Calculated properties

Zr3Ti2Ag (P4/mmm), (110) surface, 8.7 Å film by hybrid DFT (HSE06) -> density of states N(E) averaged over approximately E_F ± 0.2 eV 1.027 states/eV per atom
CsRbAu2 (Amm2, #38), (010) facet, d_slab = 12.3 Å by DFT-PBEsol (remark: doubtful) -> WF 2.42 eV
TiRuCoAl (F-43m, #216) by DFT (r2SCAN) -> cell parameter a 5.917 Å, density 7.532 g/cm3, mean nearest-neighbor separation 2.562 Å, minimum interatomic distance 2.562 Å
MgO (P63mc), (11-20) surface, 8.1 Å film by DFT-PBEsol -> γ_surf 1.44 J/m^2; vs lab value: MgO (Fm-3m): surface energy = 1.2 J/m² (298 K)
MnNi5Zn6 (Immm, #71), (001) facet, d_slab = 16.9 Å by DFT-PBEsol -> mean nearest-neighbor separation 2.459 Å, film thickness t from the outermost nuclear positions 15.29 Å, minimum interatomic distance 2.394 Å
Mg2AlGa3Ge2N8 (Cm, #8) by DFT (r2SCAN) -> V/N 11.5 Å3/atom
Ni8N (Fm-3m, #225) by DFT (r2SCAN) -> cell parameter a 7.148 Å, density 8.793 g/cm3, mean nearest-neighbor separation 1.994 Å, minimum interatomic distance 1.842 Å; vs lab value: Ni8N (Fm-3m): a = 7.25 Å (film, electron diffraction)
ScCuB (Cmcm, #63), (100) facet, d_slab = 6.8 Å by DFT (LDA) -> WF 4.18 eV